Computed values

| formula | space group | theory | volume [Å³/atom] | experiment |
|---|---|---|---|---|
| SrAl2Se4 | I422 | r2SCAN+rVV10 | 26.4 | - |
| NaTl2 | P6/mmm | r2SCAN | 28.4 | - |
| (C6O2Cl4)(Cl2) | C2/m | r2SCAN+D4 | 19.3 | - |
| BaAl4Se7 | Pc | r2SCANh | 26.7 | volume 25.32 Å³/atom (93 K, diffraction) |
| BaBiO2Br | Cmcm | HSE06 | 23.5 | - |
| KIr2P2 | I4/mmm | r2SCAN | 20.2 | - |
| Ba3FeRu2O9 | P63/mmc | r2SCAN | 13.4 | - |
| C15 TiFe2 | Fd-3m | r2SCAN | 13.3 | TiFe2 (P63/mmc): volume 12.89 Å³/atom (diffraction) |
| pyrite-type CdSe2 | Pa-3 | r2SCAN | 24.8 | - |
| Tc3N2 | R-3m | r2SCAN | 10.5 | - |
| BaAcPaTiO6 | R3 | r2SCAN | 15.2 | - |
| tetragonal YOF | P4/nmm | PBE0 | 13.3 | YOF (R-3m): volume 13.10 Å³/atom (diffraction) |